KMg4P3 in Cmcm, No. 63, (113) facet; DFT (r2SCAN); E_surf 0.70 J/m2
dialuminium titanium pentaoxide in Pnma, No. 62; hybrid DFT (HSE06); calculated energy band gap 5.75 eV
Cm2MoO6 in P2_12_12_1, No. 19; r²SCAN+U; maximum atomic magnetic moment μ_max 6.35 μ_B; spontaneous magnetization 0.00 T; energy of the lowest non-ferromagnetic order relative to the ferromagnetic state -6 meV per magnetic atom
Zr2SnC MAX phase in P63/mmc; DFT (r2SCAN); G 87 GPa; tensile modulus 215 GPa; vs measured: Young's modulus 178 GPa
BeGa2O4 in Pnma, No. 62, (121) facet; r²SCAN+rVV10; ionisation energy 7.17 eV
tungsten hemicarbide in Pnnm, No. 58, (011) facet, slab: large; RPBE; H adsorption energy (RPBE) -0.46 eV
Zr6O11 in Pmm2, No. 25; DFT (r2SCAN); B0 173 GPa
LiZn2BS4 in Pmc21; a calculation of effective masses (r²SCAN on HSE06's structure, without spin-orbit coupling); VB1–VB2 splitting at the VBM 0.04 eV
Ca4Ge2S3 in R-3m; r²SCAN+rVV10; calculated smallest direct band-gap energy Eg,dir 1.17 eV
MgRu3Os3Al2Si7 in P-1, No. 2; r²SCAN+rVV10; B0 209 GPa
NiPt in R-3m, No. 166; DFT (r2SCAN); net magnetization 0.57 Bohr magnetons per atom; vs measured: Ni0.5Pt0.5 (alloy, Fm-3m): saturation moment per atom 0.22 μB (average moment per atom)
Zr4Mn3Fe2Ni2Ru in Amm2; DFT (r2SCAN); average energy of a set of vacancies 2.36 eV
HgBeF4 in I4_1/amd, No. 141; DFT (r2SCAN); self-trapping energy EST of a hole 1.06 eV; hole polaron level depth (ε_pol − E_VBM) 3.55 eV
KLa2AuO4 in P-3m1; DFT (r2SCAN); formation energy -2.62 eV/atom
GdAg18Rh5F36 in P-1, No. 2; DFT (r2SCAN) (remark: the magnetic order is undecided); maximum atomic magnetic moment μ_max 6.83 μ_B; spontaneous magnetization 0.10 T; energy of the lowest non-ferromagnetic order relative to the ferromagnetic state 0.0 meV per magnetic atom
Mo3O8 in Cmmm, No. 65; hybrid DFT (HSE06); net magnetization 0.00 Bohr magnetons per atom